Calculated properties

Q: What does DFT (r2SCAN) give for Sr2CN2Cl2 (space group C2/m) (remark: without LO-TO splitting)?
A: The highest optical phonon frequency at Γ is 2070 1/cm.

Q: What does DFT (r2SCAN) give for PbAl4Sb4S (space group R3m) (remark: without LO-TO splitting)?
A: The highest optical phonon frequency at Γ is 426 1/cm.

Q: What does PET-OMat-S (machine-learned potential) give for intermetallic BaHfBi2 (space group R-3m) (+1% biaxial strain in the (0001) plane) (remark: without LO-TO splitting)?
A: The highest optical phonon frequency at Γ is 119 1/cm.

Measurements on BiSeBr (Pnma) find a highest zone-centre phonon of 180 cm⁻¹ (film, Raman).
Q: What does HSE06+D3 give for BiSeBr (space group P63mc) (+2.25% biaxial strain in the (0001) plane) (remark: without LO-TO splitting)?
A: The highest optical phonon frequency at Γ is 182 1/cm.

Q: What does PET-OMat-S (machine-learned potential) give for intermetallic Sc2CdGa3 (space group P3m1) (remark: without LO-TO splitting)?
A: The highest optical phonon frequency at Γ is 230 1/cm.

Q: What does PET-OMat-S (machine-learned potential) give for AgCuTlInTe4 (space group I-4) (remark: without LO-TO splitting)?
A: The highest optical phonon frequency at Γ is 160 1/cm.

Task: estimate the DFT (r2SCAN) result for intermetallic HfZrPb (space group P4/nmm) (remark: without LO-TO splitting).
Answer: highest optical phonon frequency at Γ 182 1/cm

Task: estimate the SevenNet-0 (machine-learned potential) result for Tl3Cd2Cl7 (thallium cadmium chloride) (space group I4/mmm) (remark: without LO-TO splitting).
Answer: highest optical phonon frequency at Γ 218 1/cm

Task: estimate the DFT-PBEsol result for Ta2W3Ge (tantalum tungsten germanide) (space group R-3m) (remark: without LO-TO splitting).
Answer: highest optical phonon frequency at Γ 353 1/cm

Q: What does MACE-MPA-0 (machine-learned potential) give for MgAu2Al (space group P4/mmm) (remark: without LO-TO splitting)?
A: The highest optical phonon frequency at Γ is 248 1/cm.

Task: estimate the DFT-PBEsol result for ordered Ga0.5Al0.5N (space group Cm) (remark: without LO-TO splitting).
Answer: highest optical phonon frequency at Γ 703 1/cm

Q: What does vdW-DF give for intermetallic AuBi (space group Cmcm) (remark: without LO-TO splitting)?
A: The highest optical phonon frequency at Γ is 138 1/cm.

Task: estimate the MACE-MPA-0 (machine-learned potential) result for Ba2N2Te (space group C2/m) (remark: without LO-TO splitting).
Answer: highest optical phonon frequency at Γ 1486 1/cm

Task: estimate the DFT-PBEsol result for LaZrZn2Sb2 (lanthanum zirconium zinc antimonide) (space group P-3m1) (remark: without LO-TO splitting).
Answer: highest optical phonon frequency at Γ 211 1/cm

Q: What does DFT-PBEsol give for Cs2PbSe2O8 (space group R-3m) (remark: without LO-TO splitting)?
A: The highest optical phonon frequency at Γ is 884 1/cm.

Q: What does DFT-PBEsol give for Ti3MoN2 (titanium molybdenum nitride) (space group Imm2) (remark: without LO-TO splitting)?
A: The highest optical phonon frequency at Γ is 677 1/cm.

Task: estimate the DFT-PBEsol result for Rh2PtNiAl4 (space group R-3m) (+4.5% shear strain between [1-100] and [0001]) (remark: without LO-TO splitting).
Answer: highest optical phonon frequency at Γ 347 1/cm

Q: What does DFT (r2SCAN) give for intermetallic AuSn2In (space group I-4m2) (on the lattice of AuAg2In) (remark: without LO-TO splitting)?
A: The highest optical phonon frequency at Γ is 211 1/cm.

Task: estimate the PET-OMat-S (machine-learned potential) result for MgMoO4 (magnesium molybdenum oxide) (space group I41/amd) (remark: without LO-TO splitting).
Answer: highest optical phonon frequency at Γ 881 1/cm

Q: What does DFT (r2SCAN) give for zincblende MgSe (-1.5% biaxial strain in the (001) plane) (remark: without LO-TO splitting)?
A: The highest optical phonon frequency at Γ is 281 1/cm.

Task: estimate the DFT (r2SCAN) result for Ga3BNAs3 (space group Amm2) (remark: without LO-TO splitting).
Answer: highest optical phonon frequency at Γ 675 1/cm

Task: estimate the hybrid DFT (HSE06) result for spinel Ni2GeO4 (at 8 GPa) (remark: without LO-TO splitting).
Answer: highest optical phonon frequency at Γ 807 1/cm

Task: estimate the DFT-PBEsol result for intermetallic La2TaNb3Rh4 (space group C222) (remark: without LO-TO splitting).
Answer: highest optical phonon frequency at Γ 267 1/cm

Task: estimate the DFT-PBEsol result for intermetallic CuZr2 (space group C2/m) (remark: without LO-TO splitting).
Answer: highest optical phonon frequency at Γ 243 1/cm

Q: What does DFT-PBEsol give for Mg3Ru2Ag (space group P4/mmm) (remark: without LO-TO splitting)?
A: The highest optical phonon frequency at Γ is 337 1/cm.

Task: estimate the DFT (r2SCAN) result for Ca2AlNbO6 (calcium aluminum niobium oxide) (space group I4/m) (remark: without LO-TO splitting).
Answer: highest optical phonon frequency at Γ 859 1/cm

Task: estimate the DFT (r2SCAN) result for In5BAs2Sb4 (space group P3m1) (remark: without LO-TO splitting).
Answer: highest optical phonon frequency at Γ 588 1/cm

Q: What does DFT-PBEsol give for Ca2In3GaTe8 (calcium indium gallium telluride) (space group Pm) (remark: without LO-TO splitting)?
A: The highest optical phonon frequency at Γ is 212 1/cm.

Task: estimate the DFT (r2SCAN) result for Li2Hg2PSb (space group R3m) (remark: without LO-TO splitting).
Answer: highest optical phonon frequency at Γ 294 1/cm

Q: What does hybrid DFT (HSE06) give for VCo2Zn (space group P4/mmm) (remark: without LO-TO splitting)?
A: The highest optical phonon frequency at Γ is 284 1/cm.

Task: estimate the DFT (r2SCAN) result for ordered Ti0.5Zr0.5B2 (space group P6/mmm) (remark: without LO-TO splitting).
Answer: highest optical phonon frequency at Γ 842 1/cm

Q: What does DFT-PBEsol give for ε1-Cu3Ge (remark: without LO-TO splitting)?
A: The highest optical phonon frequency at Γ is 244 1/cm.